First-principles data

NaAlGe (sodium aluminum germanide) [#129] by BLYP -> formation enthalpy -0.28 eV per atom
OsGe2 (osmium germanide) [#12] by r²SCAN, corrected for spin-orbit coupling -> formation enthalpy -0.04 eV per atom
TbVO4 (terbium vanadium oxide) [#141] by rev-vdW-DF2 -> formation enthalpy -3.20 eV per atom
tetragonal PbTiO3 [#99] by DFT (PBE) -> formation enthalpy -2.32 eV per atom [measured: formation enthalpy = -1195 kJ/mol, or -2.4765 eV/atom (298 K)]
mullite-type Bi2Fe4O9 by rev-vdW-DF2 -> formation enthalpy -1.36 eV per atom
layered LiCoO2 [R-3m] by PBE0 -> formation enthalpy -1.72 eV per atom [measured: formation enthalpy = -679.6 kJ/mol (powder, 300 K)]
C15 LaRu2 [#227] by PBE0 -> formation enthalpy -0.12 eV per atom
half-Heusler ZrCoSb [#216] by LAK -> formation enthalpy -0.57 eV per atom
B19 MoPt by HSE06 hybrid DFT -> formation enthalpy -0.36 eV per atom
antifluorite Na2O by r2SCAN meta-GGA -> formation enthalpy -1.38 eV per atom [measured: formation enthalpy = -430.6 kJ/mol (C1 type, 298 K)]
skutterudite CoAs3 by BLYP -> formation enthalpy -0.15 eV per atom
BaAg2SnS4 [I222] by HSE06+D3 -> formation enthalpy -0.93 eV per atom
ErBiW2O9 [Pnma] by DFT (PBEsol) -> formation enthalpy -2.38 eV per atom
PdSe (palladium selenide) [#135] by optB86b-vdW -> formation enthalpy -0.30 eV per atom
A15 Nb3Pb [Pm-3n] by BEEF-vdW -> formation enthalpy 0.16 eV per atom [measured: formation enthalpy = -41.6 kJ/mol (high-temperature direct synthesis calorimetry)]
GaAs (gallium arsenide) by DFT (PBE) -> formation enthalpy -0.35 eV per atom [measured: formation enthalpy = -71 kJ/mol]
ZnTe (zinc telluride) by BLYP -> formation enthalpy -0.56 eV per atom [measured: formation enthalpy = -28.1 kcal/mol (298 K)]
Ba5In4Te4S7 [#44] by r²SCAN+D4 -> formation enthalpy -1.57 eV per atom
chalcopyrite CuInTe2 by LAK -> formation enthalpy -0.42 eV per atom [measured: formation enthalpy = -107.1 kJ/mol, or -0.2775 eV/atom]
La2MgTiO6 [P21/c] by DFT (PBEsol) -> formation enthalpy -3.35 eV per atom
LiN3 (lithium nitride) [#12] by HSE06+D3 -> formation enthalpy -0.11 eV per atom [measured: formation enthalpy = 10.8 kJ/mol, or 0.028 eV/atom (298 K)]
antifluorite Li2Se by vdW-DF3-opt2 -> formation enthalpy -1.30 eV per atom [measured: formation enthalpy = -434.1 kJ/mol (298 K, average of two measurements, calorimetry)]
Ni3Ti-type ZrPd3 by SCAN -> formation enthalpy -0.89 eV per atom [measured: formation enthalpy = -337.6 kJ/mol (powder, direct synthesis calorimetry)]
AlB2-type YSi2 by BEEF-vdW, with its ensemble's spread -> formation enthalpy -0.50 eV per atom